Calculated properties

Compound & Space group & System & measured & Theory & Remark & Result \\
\hline
KNa2BN2 & I4/mmm & - & - & HSE06 & - & calculated energy band gap 3.16 eV \\
TiC/HfO$_2$/SiO$_2$ heterostructure (t_HfO$_2$ = 2.8 nm, t_SiO$_2$ = 0.6 nm) whose cap, oxygen and contact planes respectively contain 3 Ta, 3 vacant site(s) and 4 vacant site(s) & - & - & - & PBE & - & interfacial separation energy 9.80 J/m2 \\
GaSb, doped with 10^20.1 cm⁻³ Zn, grown at 500 °C with anion share 0.7 & - & - & - & HSE (33% exact exchange) defect energies in mass action & in holes, at the solubility limit & log10 of the doping limit per cubic centimeter 20.38 \\
VTiN$_2$ & R$\bar{3}$m & - & - & r2SCAN & - & largest local moment 1.40 μB; J$_s$ 0.00 T; absolute value of the spin polarization at E$_F$ 0.0 %; energy by which FM order is favored over the best competing order -197 meV per magnetic atom \\
Ru$_2$ScY$_2$ & I4/mmm & - & - & r2SCAN & - & volume per atom 21.3 A^3/atom \\
ThY$_3$P$_4$ & I4/mmm & - & - & r2SCAN & - & ΔH$_f$ -1.85 eV per atom \\
Cu$_3$Mn & Pm$\bar{3}$m & - & - & r2SCAN & - & ΔH$_f$ 0.01 eV per atom \\
Cd$_4$Pt$_4$Si & Cmmm & - & - & r2SCAN & - & volume per atom 17.4 A^3/atom \\
PdLaSi$_3$ & I4mm & - & - & r2SCAN & - & net magnetization 0.00 μB per atom \\
rutile germania & - & - & band gap = 4.68 eV (rutile, 10 K, optical absorption) & HSE06 & - & calculated energy band gap 3.81 eV \\
InTl$_2$LiCl$_6$ & Fm$\bar{3}$m & (1 1 0) surface, against: GaAs & - & HSE06, with the vacuum from r2SCAN+rVV10 & - & HSE06 depth of the valence band maximum below the vacuum level 8.29 eV; depth of the HSE06 conduction band minimum below the vacuum level 3.92 eV \\
Fe$_{12}$HgO$_{13}$Cl$_{12}$ & P2$_1$/m & - & - & r2SCAN+U+rVV10 & - & net magnetization 0.00 μB per atom \\